Simulation summary

compound	symmetry	case	theory	remark	volume per atom [Å³/atom]	expt.
Al2CLa2Mo2	C2/m, no. 12	-	MACE-MPA-0 (machine-learned potential)	-	20.2	-
Fe2NpSi2	I4/mmm, no. 139	-	PBEsol	doubtful	14.2	-
PtRe3S4Te4	R3m, no. 160	-	MACE-MPA-0 (machine-learned potential)	-	23.2	-
B2GaIn4P7	Imm2, no. 44	+2% biaxial strain in the (010) plane	PBEsol	-	20.5	-
Ta2Zn	Fmmm	-1% uniaxial strain along [010]	PBEsol	-	16.4	-
rock-salt YP	Fm-3m	-	LDA	-	21.5	volume = 22.57 Å³/atom (diffraction)
AlRbS2	C2/c, no. 15	-	r2SCAN	-	28.5	-
MgLa2	I4/mmm	-	r2SCAN	-	33.3	-
OSW	P4/nmm, no. 129	-	PET-OMat-S (machine-learned potential)	-	17.5	-
ClCrS	Pmmn, no. 59	+1% biaxial strain in the (001) plane	rev-vdW-DF2	-	19.9	-
C5H5BO4	P2_1/c, no. 14	-2.4% biaxial strain in the (001) plane	r2SCAN+D3(BJ)-ATM	-	9.3	unstrained C5H5BO4 (P21/c): volume = 9.85 Å³/atom (100 K, diffraction)
BaBPO5	P3221	-	mBEEF	-	13.0	volume = 12.92 Å³/atom (diffraction)
VW	R-3m, no. 166	-	MS-B86bl	-	15.0	-
AsLa4Te2Ti	P2/m, no. 10	-	MACE-MPA-0 (machine-learned potential)	-	32.6	-
InN8ScY6	P2/m, no. 10	-1.6% uniaxial strain along [100]	PET-OMat-S (machine-learned potential)	-	14.0	-
In4N2PSb	R3m, no. 160	-	rev-vdW-DF2	-	21.9	-
NbReS6Ta	Cm, no. 8	-	r2SCAN+D3(BJ)	-	19.2	-
C15 Bi2Rb	-	-	r2SCAN	-	36.9	-
ζ-C3V4	-	-	r2SCAN+SOC	-	9.7	-
Cu4NbRu2Ta	Pmm2, no. 25	-1% uniaxial strain along [001]	PBEsol	-	13.4	-
monoclinic O3Y2	C2/m, no. 12	+1.5% biaxial strain in the (010) plane	r2SCAN	-	14.0	unstrained O3Y2 (Ia-3): volume = 14.90 Å³/atom (295 K, diffraction)
FePd3	Pmmn, no. 59	spins parallel	SOGGA	-	13.8	-
CoPd5	C2/m, no. 12	-	PBEsol	-	14.0	-
C6H12N2S4	P-1	at 4 GPa	r2SCAN+D3(BJ)	-	9.0	-